## 2H-copper gallium oxide (space group P63/mmc)
HSE results
calculated Eg^dir: 3.826 eV
experiment: CuGaO2 (Pna21): optical gap = 1.47 eV (at an unstated temperature, by diffuse reflectance, on a powder)

## zinc germanium nitride (space group P-6m2)
PET-OMAD-S (machine-learned potential) results
remark: doubtful: it includes the strain energy of another functional's geometry
E_form: 0.6 eV per atom

## ordered Ge0.25Si0.75O2 (space group C2), -0.75% biaxial strain in the (001) plane
rigid-ion Morse (force field) results
strain energy per atom: 0.220 meV per atom
mean in-plane normal stress in the tension-positive convention: -0.345 GPa

## delafossite PdCoO2 (space group R-3m)
GGA-PBEsol results
volume: 10 Å^3/atom

## gold(I) bromide (space group F-43m)
GGA-PBEsol results
theoretical density: 7.983 g/cc
mean NN distance: 2.654 Å
a-axis lattice constant: 6.130 Å
⟨dNN⟩ (Au site, 4-fold coordination): 2.654 Å
experiment: AuBr (phase not stated): density = 7.9 g/cm³

## ordered InAs0.5Sb0.5 (space group P-4m2)
vdW-DF-cx results
volume: 32 Å^3/atom

## ordered In0.4Ga0.6As (space group Imm2)
HSE06+D3(BJ) results
calculated bandgap energy: 0.8 eV
experiment: In0.4Ga0.6As (alloy, F-43m): band gap = 0.9 eV (polycrystal, direct, n-type, extrapolated to 0 K, optical absorption)

## CdBe3S2Te2 (space group Cmm2)
r²SCAN results
theoretical density: 4.524 g/cc
mean NN distance: 2.301 Å
a-axis lattice constant: 7.764 Å
cell parameter along the b axis: 7.901 Å
lattice parameter c: 5.491 Å
⟨dNN⟩ (Be site, 4-fold coordination): 2.336 Å

## LiBaBi (space group P-62m)
GGA-PBE results
lowest ω_opt(Γ) (< 0 if imaginary): 41.17 1/cm

## LaRu2Ge2 (space group I4/mmm)
SCAN results
mean density of states in a window of roughly ±0.2 eV centred on EF: 0.432 states/eV per atom

## AgCu2Ge (space group F-43m), at 6 GPa
MS2 results
calculated bandgap energy: 0.0 eV

## WTiV2O8 (space group C2/m), +1.5% uniaxial strain along [100]
GGA-PBE results
maximum first-shell V–neighbour separation r_max: 2.019 Å
average transverse strain: -0.565 %

## Rb3Sb2Cl9 (space group P321)
DFT-LDA results
lowest ω_opt(Γ) (< 0 if imaginary): -35.99 1/cm

## ordered Sn0.125Ge0.125Si0.75 (space group Pm)
GGA-PBEsol results
a-axis lattice constant: 6.844 Å
cell parameter along the b axis: 3.959 Å
lattice parameter c: 6.857 Å
theoretical density: 3.411 g/cc
mean NN distance: 2.382 Å
β angle of the conventional unit cell: 109.5 degrees

## CuSn3O4 (space group Pmm2), on the lattice of CdSn3O4
r²SCAN results
calculated bandgap energy: 0.0 eV

## ordered Sn0.25Si0.75 (space group P-4m2)
r²SCAN results
orientationally averaged effective hole mass (harmonic average): 0.168 m_0

## Sb2S2Te (space group I4/mmm)
GGA-PBEsol results
remark: doubtful
mean density of states in a window of roughly ±0.2 eV centred on EF: 0.148 states/eV per atom

## In2GaAlS6 (space group P-6m2), at 4 GPa
GGA-PBEsol results
relative volume variation: -4.274 %

## CdBiS2Cl (space group Pnma)
PET-OMat-S (machine-learned potential) results
volume: 25 Å^3/atom
experiment: volume = 23.76 Å³/atom (293 K, diffraction)

## CaAl2ZrO6 (space group R32)
HSE06@PBE results
calculated bandgap energy: 5.6 eV

## α-strontium disilicide, +2.25% biaxial strain in the (001) plane
SevenNet-0 (machine-learned potential) results
strain energy per atom: -0.746 meV per atom
mean in-plane normal stress in the tension-positive convention: -0.149 GPa

## SnCdSeTe, sheet, on the lattice of SnGeSeTe
rev-vdW-DF2 results
mean NN distance: 2.846 Å
distance between the outermost atomic planes: 9.220 Å
⟨dNN⟩ (Cd site, 3-fold coordination): 2.856 Å

## ordered In1.5Ga0.5O3 (space group R3), -1.6% biaxial strain in the (10-10) plane
GGA-PBEsol results
lattice parameter c: 14.00 Å
theoretical density: 7.217 g/cc
mean NN distance: 2.034 Å
shortest In nearest-neighbour distance: 2.090 Å
maximum first-shell In–neighbour separation r_max: 2.290 Å
out-of-plane strain normal to (10-10): 1.499 %

## BaPbO3 (space group Imma)
r²SCAN results
maximum first-shell O–neighbour separation r_max: 2.177 Å